At the PBEsol, at 300 K with vibrations level, CsCl-type CdHo shows a volume at 300 K with vibrations by PBEsol of 24.82 Å³ per atom.

At the PBEsol, at 300 K with vibrations level, cubic YHO (F-43m, cubic) shows a volume at 300 K with vibrations by PBEsol of 12.19 Å³ per atom.

As measured, NbB (Cmcm) has a volume of 11.39 Å³/atom (diffraction). At the PBEsol, at 300 K with vibrations level, cubic NbB (Fm-3m, cubic) shows a volume at 300 K with vibrations by PBEsol of 12.07 Å³ per atom.

At the PBEsol, at 300 K with vibrations level, Mg2Ni3Si (R-3m) shows a volume at 300 K with vibrations by PBEsol of 13.04 Å³ per atom.

At the PBEsol, at 300 K with vibrations level, AlTi2N MAX phase shows a volume at 300 K with vibrations by PBEsol of 13.00 Å³ per atom.

At the PBEsol, at 300 K with vibrations level, tetragonal Ta3B2 (P4/mbm, tetragonal) shows a volume at 300 K with vibrations by PBEsol of 12.47 Å³ per atom.

At the PBEsol, at 300 K with vibrations level, trigonal Ga7Zn2Pd4Li5 (P-3m1, trigonal) shows a volume at 300 K with vibrations by PBEsol of 14.19 Å³ per atom.

At the PBEsol, at 300 K with vibrations level, MoH2 (P63mc) shows a volume at 300 K with vibrations by PBEsol of 6.89 Å³ per atom.

According to PBEsol, at 300 K with vibrations, Ho2CBi (P63/mmc) has a volume at 300 K with vibrations by PBEsol of 21.87 Å³ per atom.

In the lab, NbH2 (Fm-3m) shows a volume of 7.92 Å³/atom (diffraction). According to PBEsol, at 300 K with vibrations, hexagonal NbH2 (P63mc, hexagonal) has a volume at 300 K with vibrations by PBEsol of 7.75 Å³ per atom.

Experimentally, Zr (Im-3m) has a volume of 23.72 Å³/atom (diffraction). At the PBEsol, at 300 K with vibrations level, omega-phase Zr shows a volume at 300 K with vibrations by PBEsol of 22.35 Å³ per atom.

In the lab, MgLa (Pm-3m) shows a volume of 31.17 Å³/atom (diffraction). According to PBEsol, at 300 K with vibrations, B2 MgLa (Pm-3m, cubic) has a volume at 300 K with vibrations by PBEsol of 30.26 Å³ per atom.

At the PBEsol, at 300 K with vibrations level, cubic RhLa (Pm-3m, cubic) shows a volume at 300 K with vibrations by PBEsol of 22.26 Å³ per atom.

According to PBEsol, at 300 K with vibrations, trigonal Ga4Ni5Nb (P-3m1, trigonal) has a volume at 300 K with vibrations by PBEsol of 12.58 Å³ per atom.

At the PBEsol, at 300 K with vibrations level, tetragonal Re2Pa (I41/amd, tetragonal) shows a volume at 300 K with vibrations by PBEsol of 18.33 Å³ per atom.

According to PBEsol, at 300 K with vibrations, rhombohedral GaGe2Sb (R3m, rhombohedral) has a volume at 300 K with vibrations by PBEsol of 25.94 Å³ per atom.

At the PBEsol, at 300 K with vibrations level, orthorhombic Mo3TiB4 (Amm2, orthorhombic) shows a volume at 300 K with vibrations by PBEsol of 10.20 Å³ per atom.

At the PBEsol, at 300 K with vibrations level, hexagonal PrBr (P63/mmc, hexagonal) shows a volume at 300 K with vibrations by PBEsol of 27.81 Å³ per atom.

At the PBEsol, at 300 K with vibrations level, filled skutterudite Os4LaP12 (Im-3, cubic) shows a volume at 300 K with vibrations by PBEsol of 15.55 Å³ per atom.

According to PBEsol, at 300 K with vibrations, rhombohedral ZrCaN2 (R-3m, rhombohedral) has a volume at 300 K with vibrations by PBEsol of 13.14 Å³ per atom.

At the PBEsol, at 300 K with vibrations level, orthorhombic Ru2PmCP (Cmcm, orthorhombic) shows a volume at 300 K with vibrations by PBEsol of 14.83 Å³ per atom.

At the PBEsol, at 300 K with vibrations level, orthorhombic Al2NiMo2B2 (Cmmm, orthorhombic) shows a volume at 300 K with vibrations by PBEsol of 11.40 Å³ per atom.

When Y2CH2 (P-3m1) is measured, the volume is 13.88 Å³/atom (diffraction). According to PBEsol, at 300 K with vibrations, trigonal Y2CH2 (P-3m1, trigonal) has a volume at 300 K with vibrations by PBEsol of 13.80 Å³ per atom.

In experiments on NiSi (Pnma), the volume is 12.15 Å³/atom (diffraction). At the PBEsol, at 300 K with vibrations level, MnP-type NiSi shows a volume at 300 K with vibrations by PBEsol of 11.93 Å³ per atom.